Calculated properties

[our DFT code (PBEsol)] Si: silicon with 3 N added, in charge state +1, structure 867891: energy from the start = -2.80 eV
[r2SCAN+rVV10] chalcopyrite CuGaS2 (I-42d): net moment = 0.0 μB per atom
[HSE06 defect energies with PBEsol corrections] Cu₂O:Li (N_Li = 10^18.5 cm⁻³, T_growth = 600 °C, anion share = 1) (remark: an upper limit): log10 of the compensating charge per cm³ = 12
[r2SCAN+rVV10] TaO2F (P4/mmm): volume = 15 Å³ per atom
[optB86b-vdW] Tl₃GaS₃ (P-1), spin-paired calculation: energy of formation = -0.5 eV per atom
[DFT (r2SCAN)] NaScHfO4 (Pnma): energy of formation = -3.4 eV per atom
[hybrid DFT (HSE06)] Rb₂RaH₄ (I-42d): calculated least direct gap = 3.94 eV
[r2SCAN+rVV10] 1T-TaS2 (P-3m1): volume = 19 Å³ per atom [expt.: TaS2 (Fmm2): volume 35.06 Å³/atom (diffraction)]
[band alignment in G0W0 (on r2SCAN's bands)] HgGaIO6 (P312), (2-1-12) surface: ionisation energy by G0W0 at the most stable face = 8.28 eV, electron affinity by G0W0 = 5.99 eV
[VASP (PBEsol with hybrid band edges)] 4H polytype of SiC containing 10^20 Al dopant atoms/cm³ after growth at 1500 °C with anion share 1: log10 of the holes per cm³ = 17.29, log10 of the compensating charge per cm³ = 18.07, supersaturation = 0.426 eV
[HSE (25% exact exchange, 33% in cubic BN) defect energies in mass action] diamond (C), doped with 10^19.3 cm⁻³ B, grown at 1500 °C (remark: an upper limit): log10 of the compensating charge per cm³ = 12
[DFT (r2SCAN)] TlHfTe₂ (P3m1): net moment = 0.0 μB per atom
[RPBE] (201) Tb₂Pd₂Pb surface (P4/mbm): barrier to splitting adsorbed N2 in RPBE = 1.84 eV, barrier to splitting gaseous N2 in RPBE = 1.67 eV, transition-state energy for splitting N2 in RPBE = 1.67 eV, adsorption energy of whole N2 in RPBE = -0.17 eV
[DFT (r2SCAN)] Rb₂₆Si₆O₂₅ (P-3): calculated least direct gap = 1.67 eV
[DFT (r2SCAN)] (0001) KTh₂ZrAs₄ surface (R-3m): work function = 1.1 eV
[r2SCAN+U] NaMn₂O₄ (P2/m): density = 3.82 g/cm³
[our DFT code (PBE)] AlSb/Ge₅Sn₃ (anion first, ε = −1.2% in Ge₅Sn₃) (remark: positive if it keeps its carrier in the second material): valence band offset = 0.232 eV, conduction band offset = 1.48 eV
[DFT (r2SCAN)] Ti₃Ge (P-62m): energy of formation = -0.4 eV per atom
[DFT (r2SCAN)] Rb₂MgCl₄ (I4/mmm): net moment = 0.0 μB per atom
[the study of a defect (r2SCAN+rVV10, against HSE06's band edges)] CsCuZnS₂ (I-4m2), Hᵢ center: defect's formation energy in mid-gap, under the growth that favours it = 2.05 eV, formation energy of interstitial H⁺ at the valence-band top = 0.71 eV
[band alignment in G0W0 (on r2SCAN's bands)] Be4TeSe3 (R3m), (11-20) surface: ionisation energy by G0W0 = 6.05 eV
[HSE06+D3] Zn₂ScO₂N (Cmcm): volume = 12 Å³ per atom
[r2SCAN+rVV10] SrAlSiH (P3m1): volume = 19 Å³ per atom
[DFT (r2SCAN)] BaTa₂V₂O₁₁ (R-3m): net moment = 0.0 μB per atom